Calculated properties

Crystal, Symmetry, Theory, B_0 [GPa], measured
K₆HgCl₈, Fm3̄m, r²SCAN+rVV10, 19, -
CsCd₄As₃, P4/mmm, r²SCAN+rVV10, 33, -
HfMoAl, Amm2, r²SCAN, 159, -
Mg₁₅ZrSi₁₆O₄₈, Cmm2, r²SCAN, 216, -
DyCd₈, I4/mmm, r²SCAN, 60, -
Zr₄NbTe₄, I4/m, r²SCAN, 69, -
WNiB₂, Pnma, r²SCAN, 326, -
Ca2ZrTiSi2O10, P-1, r²SCAN+rVV10, 130, -
La₄Pt₃Te, P6₃/mmc, r²SCAN+rVV10, 74, -
ScTiP, Pnma, r²SCAN+rVV10, 129, -
ilmenite-type magnesium metagermanate, R3̄, r²SCAN, 188, bulk modulus 187 GPa (ilmenite)
LuB12, Fm-3m, r²SCAN, 225, bulk modulus 224.9 GPa (experimental value quoted from Czopnik et al.)
Sc8ZrN6, C2/m, r²SCAN, 142, -
Sr₃IrO₆, P2₁/c, r²SCAN+rVV10, 119, -
zinc-blende aluminum antimonide, -, LDA, 57, bulk modulus 58.17 GPa
BaAg₃Cd₂, P6/mmm, r²SCAN, 56, -
Ba₇Ca₂Mn₃V₂O₂₀, R3̄m, r²SCAN+U, 96, -
Ba3Sn4Bi, I4/mcm, r²SCAN+rVV10, 32, -
Ag₇PbCr₈Hf₈S₃₂, Fmm2, r²SCAN, 75, -
TlBaAg₂Te₄, I4mm, r²SCAN, 33, -
YTaC₂, R3̄m, r²SCAN, 221, -
Dy₄Cd, I4/mmm, GGA-PBEsol, 49, -
Li₄BaMg₂, I4/mmm, r²SCAN+rVV10, 18, -
Mn4FeGe, Cmmm, r²SCAN, 105, -